Experimentally, Ca2BN2F (Pnma) has a volume of 13.91 Å³/atom (diffraction). According to HSE06, orthorhombic Ca₂BN₂F (Pnma) has an atomic volume of 14.0 A^3/atom. At the r²SCAN+D3(BJ)-ATM level, O substituting for N (site 2 of 4) in Sc5GaN6 (Pmmm) (1 in 24) shows a substitution energy of -3.00 eV. At the rVV10 level, a S_{Te}× center in trigonal ordered Hf₀.₆Zr₀.₄S₁.₆Te₀.₄ (P3̄m1) (45-atom cell) shows a density of states within about 0.4 eV of the Fermi energy of 0.235 states/eV per atom. At the PBEsol level, GdScO3 (P21/m) (remark: doubtful) shows a hole effective mass (harmonic mean over directions) of 3.820 m_e.